Simulation summary

ZnSnO3 (R32, rhombohedral), at 5 GPa / r²SCANh / theoretical smallest direct gap 2.932 eV [experiment: ZnSnO3 (R-3) at ambient pressure: optical gap = 3.7 eV (at an unstated temperature, by optical absorption)]